First-principles data

crystal & symmetry & system & theory & remark & result & lab value \\
\hline
Ta2O5 & Pmm2 & +2% biaxial strain in the (001) plane & SevenNet-0 (machine-learned potential) & - & average volume per atom 13.1 Å3/atom & unstrained Ta2O5 (Pmmm): volume 12.73 Å³/atom (diffraction) \\
ScAlO$_3$ (scandium aluminate) & R$\bar{3}$ & - & PBE & - & CBM effective mass 2.55 m0 & - \\
ordered InSb$_{0.25}$As$_{0.75}$ & P$\bar{4}$3m & - & r2SCAN+D3(BJ)-ATM & - & arithmetic mean of the Voigt and Reuss shear moduli 25.83 GPa; E$_{VRH}$ 66.95 GPa; elastic tensor component C$_{11}$ 77.57 GPa; elastic tensor component C$_{12}$ 43.37 GPa; elastic tensor component C$_{44}$ 34.05 GPa; isotropic Poisson ratio (VRH) 0.296 & - \\
ordered Hf$_{0.5}$Zr$_{0.5}$Se$_2$ & - & two-dimensional crystal, -1.2% in-plane uniaxial strain perpendicular to the shortest lattice vector & PBEsol & doubtful: the gap is so narrow that the bands may be inverted & CBM effective mass 0.27 m0 & - \\
Ru2Co2Cu3Al7 & P4mm & +1.6% biaxial strain in the (001) plane & PBE & - & a 3.015 Å; lattice constant c 20.18 Å; mass density 6.331 g/cm³; average nearest-neighbor distance 2.547 Å; shortest Ru nearest-neighbour distance 2.523 Å; maximum first-shell Ru–neighbour separation r$_{max}$ 3.015 Å & - \\
LiPF6 & R-3 & +3% biaxial strain in the (0001) plane & PBE & - & CBM effective mass 0.83 m0 & - \\
Ba2LaRuO6 & R-3 & at 1.5 GPa & PBE & - & average volume per atom 15.7 Å3/atom & Ba2LaRuO6 (P-1) at ambient pressure: volume 15.59 Å³/atom (diffraction) \\
Ti$_3$Zn & Pmm2 & +1.5% (001) biaxial strain & PBEsol & - & density of states within about 0.2 eV of the Fermi energy 1.055 states/eV per atom; average Fermi velocity 1.468 10⁵ m/s; E$_{strain}$ 3.185 meV per atom; half-trace of the in-plane stress tensor (compression negative) 2.872 GPa & - \\
SSeTeZn3 & P3m1 & - & PBEsol & - & formation energy per atom -0.58 eV/atom & - \\
Na4NiPdAs4 & C2/m & - & PET-OMat-S (machine-learned potential) & without LO-TO splitting & maximum zone-center phonon frequency (no LO-TO splitting) 315 cm-1 & - \\
V$_2$MoS$_6$ & P4$_2$/mnm & at 15 GPa & LDA & - & density of states within about 0.4 eV of the Fermi energy 0.628 states/eV per atom & - \\
Ta$_6$C$_2$N & P312 & +1.5% (0001) biaxial strain & PBE & - & a 5.460 Å; lattice constant c 4.888 Å; mass density 14.79 g/cm³; average nearest-neighbor distance 2.190 Å; shortest Ta nearest-neighbour distance 2.188 Å; maximum first-shell Ta–neighbour separation r$_{max}$ 2.200 Å & - \\